When magnesium orthogermanate (Mg2GeO4) (#139) (at 16 GPa) is calculated with DFT-PBEsol, the CBM effective mass is 0.32 m₀. When LaInHgSe3 (#63) is calculated with DFT-PBEsol, the calculated min. direct gap is 1.058 eV. We ran PET-MAD-S 1.6 (machine-learned potential) on D019 Ti3Sn (P63/mmc) (+1.5% uniaxial strain along [0001]) and found that its E(ε) − E(0) is 1.980 meV per atom and its uniaxial tensile stress (negative in compression) is 2.373 GPa. When TaCo3Al2 (#123) is calculated with MS2, the density of states within about 0.2 eV of the Fermi energy is 0.450 states/eV per atom. We ran WC on MnCo7 (Fm-3m) and found that its total magnetic moment per atom is 1.5 μB/atom. We ran r2SCAN+rVV10 on C4H9PO4S (Pc) and found that its directionally averaged hole effective mass (harmonic mean) is 1.677 m₀. We ran revPBE0 on BaSr2S3 (#12) and found that its calculated energy band gap is 4.1 eV. We ran DFT (r2SCAN) on HfMn2Ni9 (#123) and found that its density of states within about 0.4 eV of the Fermi energy is 0.592 states/eV per atom, its spin polarisation near the Fermi level is -26.06 % and its largest atomic spin magnetic moment is 3.703 Bohr magnetons. When BaSrNH (#8) is calculated with DFT (r2SCAN), the minimum distance from N to its nearest neighbors is 2.565 angstrom and the longest N–X distance (X = first-shell neighbor) is 2.764 angstrom. When Cs2La2TeSe3 (#156) (+2% biaxial strain in the (11-20) plane) is calculated with DFT-PBEsol (remark: doubtful), the CBM effective mass is 0.57 m₀. We ran EAM (force field) on CoPtAgCu (#25) and found that its G_VRH is 38.07 GPa, its isotropic Young's modulus in the Voigt–Reuss–Hill (VRH) scheme is 105.2 GPa, its ν (Hill average) is 0.381, its longitudinal sound velocity vl (polycrystalline) is 3.890 km s⁻¹, its shear sound speed (polycrystalline) is 1.705 km s⁻¹ and its θD from elastic constants is 240.8 K. We ran DFT-PBEsol on In3Al3As4Sb2 (#8) and found that its calculated energy band gap is 0.0 eV. We ran DFT (r2SCAN) on RbKLu2P2O (#107) and found that its directionally averaged hole effective mass (harmonic mean) is 1.106 m₀. When Ga2B6N5P3 (P3m1) (on the lattice of Al2B6N5P3) is calculated with DFT (r2SCAN), the calculated energy band gap is 0.6 eV. When BiSb3Se3 (#166) is calculated with r2SCAN+D3(BJ), the volume per atom is 29 Å³ per atom. We ran DFT (LDA) on LaNiO2 (#123) (remark: doubtful) and found that its largest atomic spin magnetic moment is 0.000 Bohr magnetons. We ran DFT (r2SCAN) on B5N2P2Sb (R3m) and found that its formation energy per atom is 0.1 eV per atom. When Sc2SbPO6 (#160) is calculated with DFT (r2SCAN), the directionally averaged hole effective mass (harmonic mean) is 4.891 m₀, the G_VRH is 31.07 GPa, the isotropic Young's modulus in the Voigt–Reuss–Hill (VRH) scheme is 83.81 GPa, the ν (Hill average) is 0.349 and the longitudinal sound velocity vl (polycrystalline) is 5.896 km s⁻¹. When Ga7P2N4Sb (#160) is calculated with DFT (LDA) (remark: doubtful: it includes the strain energy of another functional's geometry), the formation energy per atom is -0.3 eV per atom. When C27H20OS2 (#2) is calculated with DFT (r2SCAN) (remark: doubtful: it includes the strain energy of another functional's geometry), the formation energy per atom is -0.1 eV per atom. When TiCu6Al (Pmm2) is calculated with EAM (force field) (remark: doubtful: it relaxed to a cell whose proportions differ from the given one's by over 8%), the min. optical phonon freq. at Γ (imag. as negative) is 67.03 cm^-1. When Ba4AgAu2Bi (#160) (R3m order with 75% unlike pairs) is calculated with HSE12s, the density of states within about 0.4 eV of the Fermi energy is 0.534 states/eV per atom. When C20H8N2S4 (#14) is calculated with HSE06+D3, the volume per atom is 12 Å³ per atom. Experimentally, it has a volume of 11.75 Å³/atom (173 K, diffraction). We ran OFR2 on Sc4GaN5 (#119) and found that its volume per atom is 14 Å³ per atom.